| Formula | Space group | Case | observed | Theory | Result |
|---|---|---|---|---|---|
| AuAlO2 | P63/mmc | temperature: 300 | - | Boltzmann equation in PET-MAD, on a structure that the potential relaxed and DFT didn't | mean lattice thermal conductivity at 300 K by the Boltzmann equation in a learned potential 43.98 W/(m K); lattice thermal conductivity in its best direction at 300 K by the Boltzmann equation in a learned potential 45.05 W/(m K); lattice thermal conductivity in its worst direction at 300 K by the Boltzmann equation in a learned potential 41.82 W/(m K); ratio of the best direction's lattice thermal conductivity to the worst's at 300 K by the Boltzmann equation in a learned potential 1.08; mean lattice thermal conductivity with one isotope of each element at 300 K by the Boltzmann equation in a learned potential 44.01 W/(m K); mean width of the phonons, as a share of their frequency, at 300 K by the Boltzmann equation in a learned potential 0.75 % |
| L12 Al₃Zr | - | - | Al3Zr (D023 tetragonal (tI16), I4/mmm): formation enthalpy -206.4 kJ/mol, or -0.5348 eV/atom (298 K, solution calorimetry in liquid Al) | r2SCAN meta-GGA | energy of formation -0.50 eV/atom |
| AlSc₄P₅ | No. 87 | - | - | r2SCAN meta-GGA | net moment 0.00 μB/atom |
| AuTlS | No. 12 | - | - | r2SCAN meta-GGA | volume 27.9 Å³/atom |
| ZnIn2HfN4 | Pmn21 | - | - | r2SCAN meta-GGA | electronic permittivity by r2SCAN 6.21 |
| IrCo₄Fe | No. 123 | - | - | r2SCAN, Reuss's bound at 300 K | Reuss bulk modulus at 300 K by r2SCAN 207.3 GPa |
| CdSc2O4 | Fd-3m | (311) surface | - | r2SCAN meta-GGA | surface energy 1.48 J/m2 |
| CsHgGaTe3 | C2/c | - | - | r2SCAN meta-GGA | shear modulus 9 GPa; Young's modulus 24 GPa |
| Ti3VSi4 | Pm | - | - | r2SCAN meta-GGA | shear modulus 105 GPa; Young's modulus 259 GPa |
| WMg₂CaN₄ | No. 31 | - | - | r2SCAN meta-GGA | electronic permittivity 4.64; lowest optical vibration at Γ 113 cm⁻¹; highest vibration at Γ, with the longitudinal shift 931 cm⁻¹ |
| PtCo₂ | No. 71 | - | - | r2SCAN meta-GGA | energy of formation -0.05 eV/atom |
| Li₄B₃C₅ | No. 187 | - | - | r2SCAN meta-GGA | shear modulus 138 GPa; Young's modulus 326 GPa |